Compound	Space group	System	experiment	Method	Remark	Result
AuCu₆	R3̄m	-1.5% axial strain along [0001] at fixed cross-section	-	PET-OMat-S (machine-learned potential)	-	strain energy E_s 2.036 meV per atom; applied uniaxial stress (σ > 0 for tension) -3.422 GPa
Mn₃Sn	P6₃/mmc	↑↓↑↓ spin stacking of (0001) planes	Mn3Sn (P63/mmc): ordered moment 3 μB (for Mn, by neutron diffraction)	PBEsol	-	DOS near E_F (about ±0.2 eV) 0.681 states/eV per atom; maximum site-projected spin moment 1.866 Bohr magnetons; total energy relative to the ferromagnetically initialized calculation -42.12 meV per Mn atom
TaSbO5	I4mm	-	-	HSEsol	-	computed E_g 3.4 eV
Cs₂ClBr	P4/mmm	+3.6% (001) biaxial strain	-	PET-OMAD-S (machine-learned potential)	without LO-TO splitting	ω_max(Γ) 111 cm-1
HfZrN₂	P4/mmm	-	-	PET-OMAD-S (machine-learned potential)	-	volume per atom 12 Å^3/atom
lead zirconate	Amm2	-3% (100) biaxial strain	-	RPBE	-	strain energy E_s 19.60 meV per atom; mean in-plane normal stress in the tension-positive convention -7.098 GPa
zincblende cadmium sulfide	F4̄3m	-	CdS (P63mc): Young's modulus 45 GPa; CdS (hexagonal, P63mc): shear modulus 15 GPa (293 K, polycrystal average from single-crystal data)	PBEsol	-	G_VRH 18.07 GPa; Hill-averaged Young's modulus 49.31 GPa; elastic tensor component C11 73.73 GPa; elastic tensor component C12 54.01 GPa; elastic tensor component C44 27.08 GPa
Mg2Si	Fm-3m	-	bulk modulus 55 GPa (Voigt average from measured stiffnesses)	AM05	-	bulk modulus K 56 GPa
m-zirconia	-	-	smallest direct gap 5.3 eV (monoclinic, electron energy loss spectroscopy)	HSE06@PBE	-	computed smallest direct gap 5.661 eV
PbSnHfTiO₆	F4̄3m	at 6 gigapascals	-	PBEsol	-	volume per atom 13 Å^3/atom
Cd₂Hg₆S₅Se₃	P3m1	-	-	Stillinger-Weber (force field)	-	volume per atom 26 Å^3/atom
CoNiGeSi	Pmm2	-	-	PET-OMat-S (machine-learned potential)	doubtful: it relaxed to a cell whose proportions differ from the given one's by over 8%	G_VRH 46.36 GPa; Hill-averaged Young's modulus 127.1 GPa; polycrystalline Poisson's ratio ν (Hill average) 0.371; longitudinal sound velocity v_l (polycrystalline) 5.536 km s⁻¹; isotropic aggregate V_S 2.506 km s⁻¹; θ_D from elastic constants 364.7 K
PdIn₄	Ccce	-	-	LDA	-	DOS near E_F (about ±0.2 eV) 0.514 states/eV per atom
SrAg₂Ga	R3̄m	constrained to the SrCu₂Ga lattice	-	PBEsol	-	computed E_g 0.0 eV
Si5Ge3	P-43m	-	-	Tersoff (force field)	-	volume per atom 21 Å^3/atom
NbN	Fm-3m	-	-	PBEsol	-	average v_F 9.020 10⁵ m/s
FeCo₉	P6̄m2	-	-	PBEsol	-	DOS near E_F (about ±0.2 eV) 0.935 states/eV per atom; spin polarisation near the Fermi level -62.05 %; maximum site-projected spin moment 2.441 Bohr magnetons
SnGeSi6	P-42m	-	-	PBE	-	lattice constant a 5.644 Å; c-axis lattice parameter 5.655 Å; ρ 3.317 g cm⁻³; mean distance to the closest neighbouring atom 2.422 Å
HfZr₂WF₁₂	R3̄m	+1.5% axial strain along [11̄00] at fixed cross-section	-	LDA	-	DOS near E_F (about ±0.4 eV) 0.526 states/eV per atom; strain energy E_s 2.477 meV per atom; applied uniaxial stress (σ > 0 for tension) 3.136 GPa
GeSb2S4	-	sheet	-	PBEsol	doubtful: the gap is so narrow that the bands may be crossed or inverted	computed E_g 0.1 eV
W₂S₃Se	-	sheet, biaxially strained in plane by +4%	-	PBE0@PBE	doubtful	conduction band minimum below the vacuum level 4.1 eV
beta-germanium nitride	-	+1% (0001) biaxial strain, out-of-plane dimension fixed	-	PET-OMAD-S (machine-learned potential)	-	strain energy E_s 3.375 meV per atom; mean in-plane normal stress in the tension-positive convention 4.277 GPa
Cs₂LiSbI₆	Fm3̄m	-0.75% (001) biaxial strain	-	SevenNet-0 (machine-learned potential)	-	volume per atom 44 Å^3/atom
HfCoNiSi₂	I4̄m2	+1.5% (100) biaxial strain	-	PBEsol	-	net magnetic moment μ 0.1 μ_B/atom
CoNi3B2	Fmm2	-	-	PBE	-	lattice constant a 4.232 Å; b-axis lattice constant 7.047 Å; c-axis lattice parameter 7.042 Å; ρ 8.117 g cm⁻³; mean distance to the closest neighbouring atom 2.124 Å
MgZnO2	Pm	+2% biaxial strain in the (010) plane, other dimensions held	-	rigid-ion Morse (force field)	-	strain energy E_s 7.937 meV per atom; mean in-plane normal stress in the tension-positive convention 5.156 GPa
CsCl-type MgPd	Pm3̄m	-	-	SCAN	doubtful	average v_F 6.206 10⁵ m/s
Al₂PAs	P4̄m2	-	-	r²SCAN	-	softest optical mode frequency at q = 0 (negative if unstable) 130.7 cm-1; ε_∞ (isotropic average) 7.752
WTi₃Si₂Ge₂	Pm	-1.2% (001) biaxial strain	-	PBEsol	-	strain energy E_s 3.755 meV per atom; mean in-plane normal stress in the tension-positive convention -2.994 GPa
CuAu-ordered InGaP₂	P4̄m2	+1% (001) biaxial strain	-	PBE	-	softest optical mode frequency at q = 0 (negative if unstable) 81.41 cm-1
In₂Ga₃AlN₆	P3m1	-	-	PET-OMat-S (machine-learned potential)	-	bulk modulus K 190 GPa
Sn₂Ge₃Si₃	Pm	-	-	PET-OMat-S (machine-learned potential)	-	bulk modulus K 58 GPa